compound & symmetry & case & theory & remark & result & experiment \\
\hline
HfC & P6$_{3}$/mmc, #194 & - & DFT-PBEsol & - & density ρ 10.93 g/cm3; mean nearest-neighbour distance 2.203 Å; unit cell dimension a 3.815 Å; length of lattice vector c 4.595 Å; minimum distance from Hf to any other atom 2.203 Å & HfC (Fm-3m): density 12.6 g/cm³ (theoretical density) \\
VAu$_{2}$O$_{3}$ & C2/c, #15 & - & DFT (r2SCAN) & - & highest spin moment of any atom 0.410 μB & - \\
RbCoGaF6 & Imma & - & PBE+U & - & unit cell dimension a 7.321 Å; b-axis lattice constant 7.453 Å; length of lattice vector c 10.37 Å & - \\
Mg$_{3}$SiSe & P3m1, #156 & - & DFT (r2SCAN) & - & density ρ 2.696 g/cm3; mean nearest-neighbour distance 2.639 Å; unit cell dimension a 4.267 Å; length of lattice vector c 7.031 Å; mean distance between the Mg site and its first-shell neighbors 3.032 Å & - \\
MoN & P63/mmc & -0.8% biaxial strain in the (0001) plane & PET-OMAD-S (machine-learned potential) & - & strain energy per atom 2.352 meV/atom; half-trace of the in-plane stress tensor (compression negative) -4.865 GPa & - \\
In2GaAlN4 & P3m1, No. 156 & P3m1 order with 30% unlike pairs & GFN1-xTB (tight binding) & - & volume per atom 14.9 Å³ per atom & - \\
Pb3ZrNb2O9 & P4/mmm & -2% biaxial strain in the (001) plane & DFT (r2SCAN) & - & density of states N(E) averaged over approximately E$_{F}$ ± 0.4 eV 0.278 states/eV per atom; half-trace of the in-plane stress tensor (compression negative) -8.507 GPa & - \\
Pt2SeTe & - & sheet, on the lattice of Pt2STe & DFT (LDA) & - & density of states N(E) averaged over approximately E$_{F}$ ± 0.2 eV 0.586 states/eV per atom & - \\
LuYMg$_{8}$Rb$_{2}$Sb$_{8}$ & C2/m, #12 & (001)-plane biaxial strain: +1% & revPBE & - & hole eff. mass (directional harmonic avg.) 0.209 m_e & - \\
In3GaS4 & P3m1 & - & PBE+D3(BJ) & - & volume per atom 25.0 Å³ per atom & - \\
BaYAgCuO5 & P4mm & +0.5% biaxial strain in the (001) plane & SCAN & doubtful & density of states N(E) averaged over approximately E$_{F}$ ± 0.2 eV 0.287 states/eV per atom & - \\
NbVO$_{4}$ & Cmmm, #65 & (001)-plane biaxial strain: +2.4% & DFT-PBEsol & - & longest Nb–neighbour distance in the first coordination sphere 2.034 Å; strain perpendicular to the (001) plane -2.004 % & - \\
Nb$_{2}$SrC$_{2}$ & P2/m, #10 & (001)-plane biaxial strain: -2% & DFT (r2SCAN) & - & volume per atom 17.1 Å³ per atom & - \\
MgNaAs & P4/nmm, #129 & -1.5% strain applied along the [100] axis & DFT (r2SCAN) & - & length of lattice vector c 7.139 Å; density ρ 2.988 g/cm3; mean nearest-neighbour distance 2.766 Å; shortest Mg nearest-neighbour distance 2.664 Å; longest Mg–neighbour distance in the first coordination sphere 2.684 Å; average transverse strain 0.220 % & unstrained MgNaAs (P4/nmm): a = 4.417, c = 7.13 Å (diffraction) \\
PbSnCl4 & - & sheet, on the lattice of PbSnBr4 & SCAN & - & VBM depth below vacuum 7.15 eV & - \\
TaNbO4 & P21/c & - & DFT (r2SCAN) & - & unit cell dimension a 5.730 Å; b-axis lattice constant 4.945 Å; length of lattice vector c 5.727 Å; density ρ 7.935 g/cm3; mean nearest-neighbour distance 2.006 Å; interaxial angle β in the conventional cell 119.4 deg & - \\
AlGaInP$_{3}$ & P3m1, #156 & cell parameters taken from InGaAlAs$_{3}$ & DFT-PBEsol & - & elastic stiffness coefficient c$_{33}$ 114.5 GPa; elastic stiffness coefficient c$_{44}$ 32.44 GPa; ν (Hill average) 0.169; longitudinal sound velocity v$_{l}$ (polycrystalline) 5.271 km/s; polycrystalline shear wave velocity 3.327 km/s; Debye temperature from elastic wave velocities 374.8 K & - \\
Cd$_{2}$HgS$_{2}$Se & P3m1, #156 & - & PET-OMat-S (machine-learned potential) & without LO-TO splitting & top zone-centre optical mode 265 cm⁻¹ & - \\
PbZrSr$_{2}$S$_{6}$ & P-3m1, #164 & 4.5 GPa & DFT-PBEsol & - & unit cell dimension a 6.557 Å; length of lattice vector c 5.906 Å; density ρ 5.028 g/cm3; mean nearest-neighbour distance 2.697 Å & - \\
L12 Pt$_{3}$Ni & - & - & EAM (force field) & not the ground state & VRH shear modulus G 74.23 GPa; Hill-averaged Young's modulus 203.7 GPa; elastic stiffness coefficient c$_{11}$ 332.8 GPa; elastic stiffness coefficient c$_{12}$ 231.6 GPa; elastic stiffness coefficient c$_{44}$ 95.95 GPa & - \\
InCo$_{3}$N & Pm-3m, #221 & -2% strain applied along the [111] axis & DFT-PBE & - & magnetic moment per atom 0.57 μB/atom & - \\
RuCo2NiSi8 & R3m & - & DFT-PBE & - & unit cell dimension a 3.808 Å; length of lattice vector c 38.67 Å; density ρ 5.153 g/cm3; mean nearest-neighbour distance 2.317 Å; shortest Ru nearest-neighbour distance 2.404 Å; longest Ru–neighbour distance in the first coordination sphere 2.566 Å & - \\
Ni$_{2}$AuFe & Pmma, #51 & - & revPBE & - & volume per atom 13.4 Å³ per atom & - \\
TlCsBr$_{3}$ & Pm-3m, #221 & cell parameters taken from CsTlCl$_{3}$ & DFT-PBE & - & mean nearest-neighbour distance 3.023 Å; mean distance d$_{avg}$ of the 2 nearest atoms from the Br site 2.792 Å & - \\